Task: estimate the r2SCAN result for Cu15 Rh2 Sr2 [R-3m].
Answer: density 8.21 g/cm³, energy above competing phases 54 meV/atom, cohesive energy 3.87 eV/atom and states at Fermi level 0.48 per eV per atom

Task: estimate the optB86b-vdW result for Al1 C1 N1 Si1 [P3m1].
Answer: formation energy -0.88 eV/atom

Task: estimate the r2SCAN, from the Fermi surface result for Ge3 V5 [I4/mcm].
Answer: mean plasma frequency 1.13 eV

Q: What does r2SCAN+rVV10 give for 2H-WTe2 [P63/mmc]?
A: The lattice thermal conductivity in r2SCAN with dispersion forces at 300 K in the best direction is 26.1 W/(m K).

Q: What does r2SCAN with the gap of HSE06, with independent particles give for Ac6 Ir1 O12 [R-3]?
A: The film's extinction coefficient k at 193 nm is 0.66 and the film's refractive index n at 193 nm is 2.37.

Task: estimate the HSE06 result for PrInTe2 [R-3m] (remark: 4f levels left out).
Answer: calculated band gap 0.14 eV

Q: What does r2SCAN give for a (01-15)-oriented Mo2 Ti2 V1 surface [R-3m]?
A: The work function is 4.51 eV.

Q: What does r2SCAN give for B3 Fe5 [I4/mcm]?
A: The bulk modulus is 228 GPa.

Task: estimate the HSE06 result for Ta3O7F [Cmmm].
Answer: calculated least direct gap 4.42 eV

Task: estimate the r2SCAN result for Nd1 Rb1 Te4 [P4/nbm].
Answer: formation energy -1.15 eV/atom

Task: estimate the r2SCAN+rVV10 result for a (131)-oriented Ca2 Er3 Te6 surface [C2/m].
Answer: work function 3.25 eV

Task: estimate the r2SCAN+rVV10 result for O1 Sr2 Te1 [P4/nmm].
Answer: formation energy -2.54 eV/atom

Q: What does G0W0 with spin-orbit coupling give for X2 phase yttrium oxyorthosilicate?
A: The calculated band gap is 7.30 eV.
In experiments on Y2SiO5 (C2/c), the optical gap is 6.69 eV (8 K).

Task: estimate the r2SCAN result for O5 Sc2 Zn2 [R3m].
Answer: bulk modulus 161 GPa

Task: estimate the HSE06+D3 result for Ge1 Sc1 Te4 [Cmc21].
Answer: volume 27.0 Å³/atom

Q: What does r2SCAN0 give for ordered Sr0.8Ca0.2O [I4/m]?
A: The electronic permittivity is 3.23, the lowest optical vibration at Γ is 135 cm⁻¹ and the highest vibration at Γ, with the longitudinal shift is 512 cm⁻¹.

Q: What does r2SCAN give for the (021) face of monazite-type strontium chromate(VI) (without spin polarization)?
A: The surface energy is 0.43 J/m2.

Task: estimate the r2SCAN result for chalcopyrite magnesium germanium diphosphide.
Answer: bulk modulus 71 GPa

Q: What does perturbation theory (r2SCAN) give for Ba2 I1 In1 O3 [P4/nmm]?
A: The electronic permittivity, as AMSET was given it is 4.1.

Task: estimate the isotropic Eliashberg theory in r2SCAN result for Ir1 Sm4 Tl1 [F-43m].
Answer: superconducting temperature by isotropic Eliashberg theory 0.9 K

Task: estimate the r2SCAN result for stannite Cu2ZnGeS4 [I-42m].
Answer: shear modulus 37 GPa and Young's modulus 97 GPa

Q: What does Meep, on r2SCAN give for C2 In3 La9 [P4/mmm]?
A: The contrast of the mask's dense lines is 93.5 % and the mask's difference in best focus between two pitches is 13.8 nm.

Q: What does anisotropic Eliashberg theory in PBEsol give for Cu1 Nb1 Si1 [P4/nmm]?
A: The superconducting temperature by anisotropic Eliashberg theory is 0.0 K.

Task: estimate the r2SCAN+U result for Mn5 O8 V1 [P-1] (remark: without scattering by spins).
Answer: lattice thermal conductivity along a at 300 K by the Boltzmann equation in r2SCAN+U 3.46 W/(m K), lattice thermal conductivity along b at 300 K by the Boltzmann equation in r2SCAN+U 4.02 W/(m K), lattice thermal conductivity along c at 300 K by the Boltzmann equation in r2SCAN+U 3.87 W/(m K), lattice thermal conductivity in its best direction at 300 K by the Boltzmann equation in r2SCAN+U 4.04 W/(m K) and mean lattice thermal conductivity with one isotope of each element at 300 K by the Boltzmann equation in r2SCAN+U 3.78 W/(m K)